Calculated properties

We ran MACE-MPA-0 (machine-learned potential) on SrLi₂Pd [Cmcm] and found that its E_f is -0.34 eV per atom. When Ir4Ni3Ag [P-4m2] is calculated with r2SCAN-L (remark: doubtful: it includes the strain energy of another functional's geometry), the E_f is 0.15 eV per atom. When CoAlCl₆ [C2/m] is calculated with r2SCAN+rVV10, the E_f is -1.39 eV per atom. When H₄FeO₂Br₂ [C2/m] is calculated with PBEsol, the E_f is -0.91 eV per atom. When Zr₅Bi₄ [P6₃/mcm] is calculated with PBEsol, the E_f is -0.41 eV per atom. When Zn₂MnPN₄ [Amm2] is calculated with MACE-MPA-0 (machine-learned potential), the E_f is -0.33 eV per atom. We ran r2SCAN on In₅Sn₃ [P4/mmm] and found that its E_f is 0.09 eV per atom. When CrVF6 [R-3] is calculated with RPA@r2SCAN, the E_f is -2.95 eV per atom. We ran PBEsol on CoAl₂TeO₈ [Cmmm] and found that its E_f is -1.91 eV per atom. When Sc3Ni4Zn2 [C2/m] is calculated with r2SCAN, the E_f is -0.41 eV per atom. We ran WC on CsKNa₂Cd₄P₄ [I4mm] (remark: doubtful: it includes the strain energy of another functional's geometry) and found that its E_f is -0.36 eV per atom. We ran MS0 on TaO₂ [P2₁/c] and found that its E_f is -2.69 eV per atom. We ran PET-OMat-S (machine-learned potential) on Mo₃Cr₅ [P4/mmm] and found that its E_f is 0.07 eV per atom. We ran PBEsol on MnCoF₆ [R3̄] (remark: not the ground state) and found that its E_f is -2.11 eV per atom. We ran r2SCAN on Nb3Ti4Ge4 [Immm] and found that its E_f is -0.46 eV per atom. When AuCu₃ [Pmm2] is calculated with AM05, the E_f is 0.04 eV per atom. In the lab, AuCu3 (Pm-3m) shows a formation enthalpy of -29 kJ/mol, or -0.074 eV/atom (320 K). We ran PBEsol on Sn3Pb5O8 [I4mm] and found that its E_f is -1.25 eV per atom. When HfPdCuIn [F4̄3m] is calculated with SevenNet-0 (machine-learned potential), the E_f is -0.44 eV per atom. When RhPdIn₂ [P4/mmm] (initial structure: P4/mmm, variant 2) is calculated with PET-OMat-S (machine-learned potential), the E_f is -0.44 eV per atom. We ran MACE-MPA-0 (machine-learned potential) on NaLiTlPO4 [I-4] and found that its E_f is -2.13 eV per atom. When Sn₂SSeTe₂ [C2] (C2 configuration, 50% heteroatomic pairs) is calculated with r2SCAN (remark: doubtful: it includes the strain energy of another functional's geometry), the E_f is -0.22 eV per atom. We ran PET-OMat-S (machine-learned potential) on HfTiNb2Se2Te6 [P1] (remark: doubtful: it includes the strain energy of another functional's geometry) and found that its E_f is -0.68 eV per atom. We ran PET-OMAD-S+D3(BJ) (machine-learned potential) on Cd₃Be₂Se₄Te [R3m] and found that its E_f is -0.39 eV per atom. When In₃Cu₂Co₂Sb₃ [P3m1] is calculated with HSE06, the E_f is 0.08 eV per atom. We ran r2SCAN+D3(BJ) on HfTiZr₂Se₈ [C2] and found that its E_f is -1.50 eV per atom. When Pb₂BeSnTe₄ [P2/m] is calculated with HSE06 (remark: doubtful: it includes the strain energy of another functional's geometry), the E_f is -0.19 eV per atom. When PbPtO₄ [I4₁md] is calculated with MACE-MPA-0 (machine-learned potential), the E_f is -0.78 eV per atom. We ran PBEsol on Mg3HgZn2S6 [P1] (P1 order with 50% unlike pairs) and found that its E_f is -1.00 eV per atom. When LiZrPd₂ [P6₃/mmc] is calculated with r2SCAN, the E_f is -0.60 eV per atom. We ran HSE06 on WRu₄ [I4/m] and found that its E_f is 0.06 eV per atom. We ran MS-B86bl on Cs₂RbAgF₆ [Fm3̄m] and found that its E_f is -1.97 eV per atom. When MgIn₂Se₄ [I4̄] is calculated with r2SCAN+D3(BJ), the E_f is -0.92 eV per atom.